When Au12CuPd3 (P4/mmm, tetragonal) is calculated with r2SCAN, the average Pd Bader charge is 0.08 e, the average Cu Bader charge is 0.44 e and the average Au Bader charge is -0.06 e.
We ran r2SCAN on Ga4Fe3Zr2 (Fmmm, orthorhombic) and found that its Ga 4p orbital occupancy per atom is 2.3 and its gallium 4p band centre (filled states only, Fermi level at zero) is -3.46 eV.
We ran r2SCAN+rVV10 on YNdI6 (C2, monoclinic) and found that its conduction-band effective mass along b is 0.65 m_e, its conduction-band effective mass at 9° from [101] is 0.77 m_e and its conduction-band effective mass at 10° from [10−1] is 1.5 m_e.
When In2Ba6N (Fm-3m, cubic) is calculated with r2SCAN, the ħω_p is 2.06 eV, the vF,rms is 3.29 ×10⁵ m/s, the λ × ρ0 is 41.5 ×10⁻¹⁶ Ω m² and the spin polarization P of the electric current is -54 %.
When Pd2HfSc (Fm-3m, cubic) is calculated with r2SCAN, the imaginary part of the dielectric constant due to interband transitions at 0.5 eV is 22, the imaginary part of the dielectric constant due to interband transitions at 0.75 eV is 14, the imaginary part of the dielectric constant due to interband transitions at 1 eV is 11, the imaginary part of the dielectric constant due to interband transitions at 1.25 eV is 12, the imaginary part of the dielectric constant due to interband transitions at 1.5 eV is 8.7 and the imaginary part of the dielectric constant due to interband transitions at 2 eV is 6.0.
When NbSI (F-43m) is calculated with r2SCAN+rVV10, the formation enthalpy is -1.03 eV/atom.
We ran HSE06 on IrKCsF6 (P312, trigonal) and found that its calculated minimum direct band gap is 2.20 eV.
We ran r2SCAN on GaIn2La (P4/mmm, tetragonal) and found that its imaginary part of the dielectric constant due to interband transitions at 0.5 eV is 44, its imaginary part of the dielectric constant due to interband transitions at 0.75 eV is 27, its imaginary part of the dielectric constant due to interband transitions at 1 eV is 47, its imaginary part of the dielectric constant due to interband transitions at 1.25 eV is 42, its imaginary part of the dielectric constant due to interband transitions at 1.5 eV is 35 and its imaginary part of the dielectric constant due to interband transitions at 2 eV is 23.
When monoclinic potassium ytterbium tungstate is calculated with r2SCAN, the first-neighbor distance r(W–O) is 1.79 Å, the first-neighbor distance r(Yb–O) is 2.23 Å and the first-neighbor distance r(K–O) is 2.77 Å.
When RaCrP2O8 (C2/m, monoclinic) is calculated with HSE06, the calculated bandgap energy is 1.80 eV.
When Zn3Pt4Sr2Ge (P-4m2, tetragonal) is calculated with r2SCAN, the ħω_p is 4.43 eV, the vF,rms is 6.03 ×10⁵ m/s, the λ × ρ0 is 16.1 ×10⁻¹⁶ Ω m², the lowest plasma frequency ωp is 2.74 eV, the maximum plasma energy ħω_p is 5.07 eV and the resistivity scaling figure of merit ρλ for the best axis is 12.5 ×10⁻¹⁶ Ω m².
We ran r2SCAN on Nb3Ta2 (C2/m, monoclinic) and found that its average Bader volume of Ta is 18.9 Å³ and its average Bader volume of Nb is 17.4 Å³.
We ran r2SCAN on Zn3TeO6 (R3) and found that its energy offset between the first and second valence bands is 0.00 eV.
When Al2Pd5Ca3 (P4/mbm, tetragonal) is calculated with r2SCAN, the volume-normalised absorption cross-section of a small spherical particle in water over 400–700 nm is 42 μm²/μm³ and the volume-normalised absorption cross-section of a small spherical particle in water over 700–1350 nm is 3.7 μm²/μm³.
When PtZn2O4 (Imma, orthorhombic) is calculated with r2SCAN shifted to the HSE06 gap, the calculated absorption onset relative to the band gap is 1.10 eV, the photon energy hν at the 10 per micron onset of direct absorption is 4.11 eV, the direct optical absorption coefficient α at λ = 589 nm is 0.00 per μm and the ideal solar conversion efficiency of a 0.5 micron thick PV cell without phonon-assisted absorption is 1.2 %.
When TmCu2Ge2 (I4/mmm) is calculated with r2SCAN, the mean atomic volume is 16.3 Å³/atom. In experiments on TmCu2Ge2 (I4/mmm), the volume is 16.46 Å³/atom (diffraction).
When C30H30Er2N2O16 (P-1, triclinic) is calculated with r2SCAN+rVV10 shifted to the HSE06 gap, the long-wavelength refractive index is 1.72, the ε∞ is 2.95, the index of refraction at 589 nm is 1.76, the double refraction at long wavelengths is 0.054, the 589 nm birefringence is 0.061 and the Abbe number (νd) is 25.
We ran r2SCAN on AlAg2Zr2 (Cmmm, orthorhombic) and found that its average Bader volume of Zr is 17.1 Å³, its average Bader volume of Ag is 21.9 Å³ and its average Bader volume of Al is 19.8 Å³.
When MgCa8 (I4/mmm, tetragonal) is calculated with r2SCAN, the volume-normalised absorption cross-section of a small spherical particle in water over 400–700 nm is 77 μm²/μm³ and the volume-normalised absorption cross-section of a small spherical particle in water over 700–1350 nm is 5.1 μm²/μm³.
When Cr5Mo (Cmmm, orthorhombic) is calculated with r2SCAN, the site-projected magnetic moment of Mo is -1.04 μB.
When Y4BiSb2As (P2/m) is calculated with r2SCAN+rVV10, the antimony 5s band centre (filled states only, Fermi level at zero) is -9.14 eV, the Sb 5p orbital occupancy per atom is 3.9, the antimony 5p band centre (filled states only, Fermi level at zero) is -2.25 eV, the As 4s orbital occupancy per atom is 1.6, the arsenic 4s band centre (filled states only, Fermi level at zero) is -10.55 eV and the As 4p orbital occupancy per atom is 4.0.
When Sr2AgZnF8 (P-1) is calculated with r2SCAN, the CBM effective mass is 22.00 m_e.
We ran r2SCAN on InIrCa3 (Fmmm, orthorhombic) and found that its C11 is 81.5 GPa, its C12 is 33.2 GPa, its C13 is 34.0 GPa, its C22 is 72.7 GPa, its C23 is 23.4 GPa and its C33 is 73.3 GPa.
When SnAg2SrSe4 (I222, orthorhombic) is calculated with r2SCAN+rVV10 shifted to the HSE06 gap, the RI at 589 nm (along a) is 3.24, the real part of the refractive index for E ∥ b at 589 nm is 3.30 and the refractive index along the c axis at 589 nm is 2.83.
When Ga4Ta11 (P2/m, monoclinic) is calculated with r2SCAN, the g(EF) is 0.57 per eV per atom.
When Pt2PdTe2 (P-1, triclinic) is calculated with r2SCAN, the Pd 4d PDOS at EF (states/eV/Pd atom) is 0.27, the Pt 5d PDOS at EF (states/eV/Pt atom) is 0.32, the Te 5s PDOS at EF (states/eV/Te atom) is 0.044 and the Te 5p PDOS at EF (states/eV/Te atom) is 0.37.
We ran r2SCAN on InAu6Sr2 (P-3m1, trigonal) and found that its ε1 at 633 nm is -13 and its ε2 at 633 nm is 16.
We ran r2SCAN on Al6Fe6La (Immm, orthorhombic) and found that its La 5d PDOS at EF (states/eV/La atom) is 0.44, its La 4f PDOS at EF (states/eV/La atom) is 0.063, its Fe 3d PDOS at EF (states/eV/Fe atom) is 0.62 and its Al 3p PDOS at EF (states/eV/Al atom) is 0.25.
We ran r2SCAN + SOC on IrNi3 (Pnma, orthorhombic) and found that its MCA constant is 4.81 MJ/m³, its magnetic anisotropy energy (MAE) is 0.47 meV per magnetic atom, its anisotropy field Ba is 18 T, its magnetic hardness parameter is 3.65, its upper limit of the energy product is 90 kJ/m³ and its spin contribution to the magnetization is 0.67 T.
When NpMnTlSe3 (P21/m, monoclinic) is calculated with r2SCAN+rVV10, the Mn spin moment magnitude (with SOC) is 4.08 μB and the Np spin moment magnitude (with SOC) is 3.52 μB.
When Ir2MgSc8 (C2/m, monoclinic) is calculated with r2SCAN, the electron count per formula unit in the interstitial region is 0.05.
We ran r2SCAN+U on FeO5S (C2/c, monoclinic) and found that its mean atomic volume is 11.7 Å³/atom.